DFT results

HSEsol gives neutral indium on the aluminum site (InAl) (site 3 of 3) in In<sub>3</sub>Al<sub>3</sub>PSb<sub>5</sub> [P3m1, No. 156] (36-atom simulation cell) a calculated E<sub>gap</sub> (HOMO-LUMO) of 0.192 eV. r2SCAN predicts that a neutral vacancy on the indium sublattice (VIn) (next to 4 Sb) in ordered In<sub>0.5</sub>Al<sub>0.5</sub>As<sub>0.25</sub>Sb<sub>0.75</sub> [Pm, No. 6] (32-atom simulation cell) has a calculated E<sub>gap</sub> (HOMO-LUMO) of 0.000 eV. HSE06 predicts that silicon incorporated on the arsenic sublattice (SiAs) (site 2 of 5) in Ga<sub>2</sub>Al<sub>4</sub>As<sub>5</sub>Sb [Cm, No. 8] (substituted fraction x = 1/15) has a calculated E<sub>gap</sub> (HOMO-LUMO) of 0.000 eV. r2SCAN+D3(BJ) gives gold incorporated on the tin sublattice (AuSn) in chalcopyrite zinc tin diarsenide (with 25% gold) a calculated E<sub>gap</sub> (HOMO-LUMO) of 0.000 eV. HSE06 gives ordered GaP<sub>0.375</sub>As<sub>0.25</sub>Sb<sub>0.375</sub> [P3m1, No. 156] a calculated E<sub>gap</sub> (HOMO-LUMO) of 0.022 eV. PBEsol gives a neutral vacancy on the oxygen sublattice (VO) in Cs<sub>2</sub>IrPdO<sub>6</sub> [P-3m1, No. 164] (30-atom simulation cell) (remark: not the ground state) a calculated E<sub>gap</sub> (HOMO-LUMO) of 0.000 eV. rSCAN predicts that chlorine incorporated on the carbon sublattice (ClC) (site 3 of 4) in 8H-carborundum [P6<sub>3</sub>mc, No. 186] (with 12.5% chlorine) has a calculated E<sub>gap</sub> (HOMO-LUMO) of 0.000 eV. PBEsol predicts that a neutral Te vacancy in HgZn3Se3Te [P3m1] (32-atom cell) has a calculated E<sub>gap</sub> (HOMO-LUMO) of 0.121 eV. HSE06 gives Fe substituting for Sn in Sn2Si3C2Ge3 [C2] (1 in 6) a calculated E<sub>gap</sub> (HOMO-LUMO) of 0.074 eV, a M<sub>tot</sub> per cell of 2 Bohr magnetons and a maximum local spin moment of 2.841 Bohr magnetons. HISS gives a neutral S-on-P antisite in CoPS [Pmn21] (24-atom cell) a calculated E<sub>gap</sub> (HOMO-LUMO) of 0.000 eV, a M<sub>tot</sub> per cell of 1 Bohr magnetons and a maximum local spin moment of 0.736 Bohr magnetons. HSE06 gives silicon incorporated on the copper sublattice (SiCu) in stannite Cu<sub>2</sub>HgGeS<sub>4</sub> [I-42m, No. 121] (with 10% silicon) a calculated E<sub>gap</sub> (HOMO-LUMO) of 0.000 eV. HSE06 predicts that UPt<sub>2</sub>Si<sub>2</sub> [Fmmm, No. 69] has a calculated E<sub>gap</sub> (HOMO-LUMO) of 0.000 eV and a maximum local spin moment of 1.991 Bohr magnetons. Experiment gives UPt2Si2 (tetragonal CaBe2Ge2-type, P4/nmm) an ordered moment of 1.93 μB (single crystal, for U, 2.3 K, unpolarized neutron diffraction).